DFT results

cubic AgAu (space group Pm-3m) by WC → density of states within about 0.2 eV of the Fermi level 0.294 states/eV per atom
NbTiO4 (space group Cmmm) by revPBE → theoretical band gap 0.00 eV
orthorhombic CdHgSe2Te2Zn2 (space group Cmm2), +4.5% shear strain between [010] and [100] by PBEsol+D3(BJ) (remark: doubtful: the gap is so narrow that the bands may be crossed or inverted) → theoretical band gap 0.08 eV
ZrTiAs2 (space group P3m1), P3m1 order with 32% unlike pairs by DFT (PBEsol) → formation energy -1.09 eV/atom
trigonal S3SeSnZr (space group P3m1), -0.75% uniaxial strain along [1-100] by HSE06@PBE → theoretical band gap 1.11 eV
rhombohedral ferric fluoride (space group R-3c) by CHGNet 0.3.0 (machine-learned potential) (remark: not the ground state) → volume 13.5 Å³/atom; vs experimental value: volume 12.98 Å³/atom (diffraction)
monoclinic Mo7Ti (space group P2/m) by PET-OMAD-S (machine-learned potential) → shear modulus (Hill average) 82.73 GPa, Young's modulus (Hill average) 222.4 GPa, Poisson's ratio (Hill average) 0.344, longitudinal speed of sound in a polycrystal 5.970 km/s, transverse speed of sound in a polycrystal 2.911 km/s, elastic Debye temperature 392.2 K
Fe3GaO6 (space group R3), +0.5% biaxial strain in the (0001) plane by DFT (PBE) → volume 10.2 Å³/atom
cubic diindium monoxide (In2O) (space group Pn-3m) by LAK → density of states within about 0.2 eV of the Fermi level 0.402 states/eV per atom
hexagonal ordered Cs0.5Li0.5Se (space group P63/mmc) by DFT-LDA → mean electron effective mass 0.51 m_e
monoclinic Fe2Mn2O9Sb2 (space group P21/c) by r2SCAN meta-GGA → net magnetic moment 0.00 μB/atom
trigonal CEuSeZn2 (space group P3m1), -3% biaxial strain in the (0001) plane, other dimensions held by DFT (PBE) (remark: doubtful) → density of states within about 0.2 eV of the Fermi level 0.334 states/eV per atom, spin polarisation near the Fermi level 96.46 %
hexagonal diamond elemental silicon by DFT (PBEsol) → theoretical band gap 0.30 eV; vs experimental value: optical gap 1.2 eV (4H, single crystal)
O2S3SeTiZr, free-standing 2D crystal by DFT-LDA (remark: doubtful) → electron affinity 4.79 eV
zinc-blende Si0.5Ge0.5 (space group F-43m) by rSCAN → volume 21.4 Å³/atom
Ti2Nb2Co5Ni (space group P4/mmm) by DFT (PBEsol) → density of states within about 0.2 eV of the Fermi level 1.113 states/eV per atom, spin polarisation near the Fermi level 7.51 %, largest spin moment on one atom 1.077 μB
orthorhombic FeNiPdPt (space group Pmmm), -1.5% biaxial strain in the (010) plane by SevenNet-l3i5 (machine-learned potential) → energy relative to the unstrained cell 3.702 meV/atom, mean in-plane stress, positive in tension -2.926 GPa
trigonal Cd2Se3Sn (space group P-3m1) by DFT (PBEsol) → volume 24.1 Å³/atom
tetragonal CrO9W2 (space group P4/mmm) by DFT (PBEsol) → density of states within about 0.4 eV of the Fermi level 0.340 states/eV per atom, spin polarisation near the Fermi level -11.68 %, largest spin moment on one atom 0.129 μB
4H-barium ruthenium trioxide, +3% biaxial strain in the (0001) plane by DFT (PBEsol) → lattice constant a 5.845 Å, lattice constant c 9.272 Å, density 6.934 g/cm³, mean distance to the nearest neighbour 2.175 Å, shortest distance from O to its first shell of neighbours 1.993 Å, longest distance from O to its first shell of neighbours 1.996 Å; vs experimental value: unstrained BaRuO3 (4H, P63/mmc): a = 5.729, c = 9.5 Å
cubic Ag2Na (space group Fd-3m), at 2.5 GPa by DFT (PBEsol) (remark: without LO-TO splitting) → highest zone-center phonon frequency 242 cm-1
monoclinic GeSeSnTe (space group Cm) by HSE06 hybrid DFT → theoretical band gap 0.37 eV
SnSi3C4 (space group Amm2), -0.8% uniaxial strain along [100] by DFT (PBEsol) → longest distance from Sn to its first shell of neighbours 2.106 Å, mean transverse strain 0.144 %
orthorhombic C2N2NbTaW2 (space group Pmm2), +4.5% biaxial strain in the (001) plane by MACE-MPA-0 (machine-learned potential) → energy relative to the unstrained cell 86.17 meV/atom, mean in-plane stress, positive in tension 27.04 GPa